DFT results

Ga2AlInAsBi3 (Cm) (+1% uniaxial strain along [010]) was studied in PBEsol, where its length of lattice vector a equals 14.74 Å, its b-axis length equals 4.450 Å, its cell length c equals 7.646 Å, its density ρ equals 6.614 g cm⁻³, its average nearest-neighbor distance ⟨dNN⟩ equals 2.632 Å and its shortest Al–neighbor distance in the first coordination shell equals 2.578 Å. Within PBE, HfTaSiGe (Pmm2) (at 16 GPa) is found to have a length of lattice vector a of 3.667 Å, a b-axis length of 7.473 Å, a cell length c of 4.599 Å, a density ρ of 12.13 g cm⁻³, an average nearest-neighbor distance ⟨dNN⟩ of 2.604 Å and a mean bond length between the Hf site and its 12 nearest neighbours of 2.858 Å. orthorhombic NiCuZn2 (Pmmm, orthorhombic) (+2.4% biaxial strain in the (010) plane) was studied in PBE, where its length of lattice vector a equals 2.763 Å, its b-axis length equals 3.283 Å, its cell length c equals 5.564 Å, its density ρ equals 8.325 g cm⁻³, its average nearest-neighbor distance ⟨dNN⟩ equals 2.545 Å and its shortest Cu–neighbor distance in the first coordination shell equals 2.582 Å. L12 NbRu3 (Pm-3m) (at 2.5 GPa) was studied in PBEsol, where its length of lattice vector a equals 3.837 Å, its density ρ equals 11.64 g cm⁻³, its average nearest-neighbor distance ⟨dNN⟩ equals 2.713 Å, its shortest Ru–neighbor distance in the first coordination shell equals 2.713 Å, its maximum distance from Ru to its first-shell neighbors equals 2.713 Å and its (V − V0)/V0 equals -0.835 %. Within PBEsol, hexagonal ordered Ta0.5Nb0.5C (P-6, hexagonal) (-0.8% biaxial strain in the (0001) plane) is found to have a length of lattice vector a of 5.201 Å, a cell length c of 6.040 Å, a density ρ of 10.49 g cm⁻³, an average nearest-neighbor distance ⟨dNN⟩ of 2.152 Å, a shortest Nb–neighbor distance in the first coordination shell of 2.148 Å and a maximum distance from Nb to its first-shell neighbors of 2.180 Å. trigonal Ge2Bi2Se5 (P-3m1, trigonal) was studied in r²SCAN+rVV10, where its length of lattice vector a equals 4.062 Å, its cell length c equals 16.32 Å, its density ρ equals 6.819 g cm⁻³ and its average nearest-neighbor distance ⟨dNN⟩ equals 2.827 Å. orthorhombic ordered Ca0.5Sr0.5TiO3 (Pmm2, orthorhombic) (-0.5% biaxial strain in the (001) plane) was studied in PBE, where its length of lattice vector a equals 3.859 Å, its b-axis length equals 7.716 Å, its cell length c equals 4.126 Å, its density ρ equals 4.317 g cm⁻³, its average nearest-neighbor distance ⟨dNN⟩ equals 2.005 Å and its shortest O–neighbor distance in the first coordination shell equals 1.802 Å. trigonal Sr3Nb2TiO9 (P-3m1, trigonal) was studied in PBEsol, where its length of lattice vector a equals 5.625 Å, its cell length c equals 6.896 Å, its density ρ equals 5.630 g cm⁻³ and its average nearest-neighbor distance ⟨dNN⟩ equals 2.145 Å. orthorhombic GaBAsSb (Pmm2, orthorhombic) was studied in PBE, where its length of lattice vector a equals 3.835 Å, its b-axis length equals 3.886 Å, its cell length c equals 5.661 Å, its density ρ equals 5.457 g cm⁻³, its average nearest-neighbor distance ⟨dNN⟩ equals 2.310 Å and its shortest As–neighbor distance in the first coordination shell equals 2.232 Å. orthorhombic ScVSi2 (Pmc21, orthorhombic) (+1.5% uniaxial strain along [001]) was studied in PBEsol, where its length of lattice vector a equals 3.626 Å, its b-axis length equals 5.015 Å, its cell length c equals 6.649 Å, its density ρ equals 4.177 g cm⁻³, its average nearest-neighbor distance ⟨dNN⟩ equals 2.478 Å and its shortest V–neighbor distance in the first coordination shell equals 2.594 Å. orthorhombic YScIn2N4 (Fmmm, orthorhombic) (-1.5% uniaxial strain along [010]) was studied in PBE, where its length of lattice vector a equals 6.693 Å, its b-axis length equals 9.400 Å, its cell length c equals 13.28 Å, its density ρ equals 6.671 g cm⁻³, its average nearest-neighbor distance ⟨dNN⟩ equals 2.313 Å and its shortest N–neighbor distance in the first coordination shell equals 2.259 Å. Within PBEsol, monoclinic Fe7Co5Ni2 (P2/m, monoclinic) (-1% biaxial strain in the (001) plane) is found to have a length of lattice vector a of 6.308 Å, a b-axis length of 2.769 Å, a cell length c of 8.779 Å, a density ρ of 8.755 g cm⁻³, an average nearest-neighbor distance ⟨dNN⟩ of 2.400 Å and a shortest Co–neighbor distance in the first coordination shell of 2.385 Å. Within PBEsol, orthorhombic platinum monogermanide is found to have a length of lattice vector a of 5.739 Å, a b-axis length of 3.715 Å, a cell length c of 6.066 Å, a density ρ of 13.75 g cm⁻³ and an average nearest-neighbor distance ⟨dNN⟩ of 2.486 Å. When it is measured, a = 5.732, b = 3.701, c = 6.088 Å (diffraction, on the paper's own axes). hexagonal tantalum arsenide (P-6m2, hexagonal) (-1.5% biaxial strain in the (0001) plane) was studied in PBE, where its length of lattice vector a equals 3.366 Å, its cell length c equals 3.529 Å, its density ρ equals 12.27 g cm⁻³, its average nearest-neighbor distance ⟨dNN⟩ equals 2.625 Å, its shortest Ta–neighbor distance in the first coordination shell equals 2.625 Å and its maximum distance from Ta to its first-shell neighbors equals 2.625 Å. Within PBE, orthorhombic Ga5P2Bi3 (Imm2, orthorhombic) (-1.5% biaxial strain in the (100) plane) is found to have a length of lattice vector a of 4.306 Å, a b-axis length of 21.32 Å, a cell length c of 5.936 Å, a density ρ of 6.324 g cm⁻³, an average nearest-neighbor distance ⟨dNN⟩ of 2.517 Å and a shortest Bi–neighbor distance in the first coordination shell of 2.711 Å. Within PBE, Fe2TiO5 (Cmc21) (+1.5% uniaxial strain along [100]) is found to have a length of lattice vector a of 3.794 Å, a b-axis length of 9.945 Å, a cell length c of 9.934 Å, a density ρ of 4.245 g cm⁻³, an average nearest-neighbor distance ⟨dNN⟩ of 1.934 Å and a shortest Ti–neighbor distance in the first coordination shell of 1.889 Å. In experiments on unstrained Fe2TiO5 (pseudobrookite, Cmcm), the density is 4.39 g/cm³ (mineral specific gravity).